Calculated properties

MACE-MPA-0 (machine-learned potential) predicts that MgAgZn (#74) has a bulk modulus of 68 GPa.
r2SCAN+D3(BJ)-ATM predicts that Ca3P2O8 (#12) has a mean atomic volume of 11.3 A^3/atom. As measured, Ca3P2O8 (R-3m) has a volume of 11.42 Å³/atom (diffraction).
GGA-PBEsol gives InAlPAs (#160) (under biaxial strain of +0.5% in the (0001) plane) a strain-induced change in total energy of 0.535 meV/atom and an average in-plane stress (tensile positive) of 0.729 GPa.
HSE06 hybrid DFT gives MgTiN2 (#166) a calculated band gap Eg of 1.30 eV.
r2SCAN meta-GGA predicts that Ti4PAsBiSb (#10) (under biaxial strain of +1.5% in the (001) plane) (remark: without LO-TO splitting) has a highest Γ-point phonon frequency of 426 cm^-1.
r2SCAN meta-GGA predicts that K2LaBiS4 (#10) has a frequency of the lowest Γ-point optical mode (negative values denote imaginary frequencies) of 20.08 cm^-1, a relative permittivity εr (electronic contribution, averaged over directions) of 5.432 and a n∞ (orientational average) of 2.331.
BEEF-vdW predicts that Ag4Al (Immm) has an electronic DOS in a window of about ±0.2 eV centered on the Fermi energy of 0.267 states/eV per atom.
DFT-LDA gives LaPt3B (#99) an electronic DOS in a window of about ±0.2 eV centered on the Fermi energy of 0.128 states/eV per atom.
HSE06 hybrid DFT predicts that CrNi (#123) has an E_f of 0.76 eV per atom.
WC predicts that Ba2AsCl (#123) has a mean atomic volume of 34.4 A^3/atom.
MS-PBEl gives InGa2Sn (Fm-3m) a mean atomic volume of 22.6 A^3/atom.
PET-MAD-S 1.6 (machine-learned potential) gives NaTl2GaF6 (#164) an elastic stiffness c44 of 3.99 GPa, a VRH Poisson's ratio of 0.241, an isotropic aggregate VP of 2.128 km s⁻¹, a vt (polycrystal) of 1.243 km s⁻¹ and a Debye temperature ΘD from the average sound velocity of 157.5 K.
r2SCAN meta-GGA predicts that Cr5Pb (#65) (with the lattice vectors of V5Pb) (remark: doubtful; without LO-TO splitting) has a highest Γ-point phonon frequency of 287 cm^-1.
r2SCAN meta-GGA gives SrMgCuGa (#160) a density of 4.175 g/cm3, a mean NN distance of 2.764 Å, a unit cell dimension a of 4.379 Å, a unit-cell parameter c of 17.61 Å and a mean Cu-site bond distance (CN = 6) of 2.619 Å.
r2SCAN+rVV10 predicts that Pd2InAl2 (C2/m) has a mean atomic volume of 17.3 A^3/atom.
r2SCAN meta-GGA gives CsLaIn2I6 (#146) (under biaxial strain of +1.6% in the (0001) plane) a unit cell dimension a of 8.911 Å, a unit-cell parameter c of 22.70 Å, a density of 4.030 g/cm3, a mean NN distance of 3.304 Å, a shortest bond length from I to its first coordination sphere of 3.173 Å and a maximum first-shell bond length around iodine of 3.811 Å.
r2SCAN meta-GGA gives Rb2NaInCl6 (Fm-3m) a mean atomic volume of 28.3 A^3/atom.
r2SCAN meta-GGA predicts that Hf2N2S (#164) has a G_Hill of 90.08 GPa, a Young's modulus (Voigt–Reuss–Hill average) of 232.0 GPa, an elastic stiffness c11 of 316.7 GPa, an elastic stiffness c12 of 156.6 GPa and an elastic stiffness c13 of 103.0 GPa.
HSE06 hybrid DFT predicts that rocksalt indium(III) nitride (remark: doubtful) has a calculated band gap Eg of 1.05 eV. Experimentally, InN (phase not stated) has a band gap of 0.7 eV (typical value).
r2SCAN meta-GGA gives zincblende beryllium selenide a directionally averaged lattice thermal conductivity κL at room temperature of 102.0 W m⁻¹ K⁻¹ and a κl,avg (300 K, no isotope scattering) of 248.2 W m⁻¹ K⁻¹.
PBE0 predicts that InB4NAs4 (#160) (under biaxial strain of +1.2% in the (10-10) plane) has a calculated direct gap Eg,dir of 1.478 eV, a strain-induced change in total energy of 4.260 meV/atom and an average in-plane stress (tensile positive) of 3.962 GPa.
BEEF-vdW gives Ba3SrNi4Si4 (#107) a calculated band gap Eg of 0.00 eV.
r2SCAN+rVV10 predicts that CsSbTeO6 (#149) has a mean atomic volume of 17.9 A^3/atom.
HSE06 hybrid DFT predicts that BaCaSn2O6 (#44) has a calculated band gap Eg of 3.31 eV.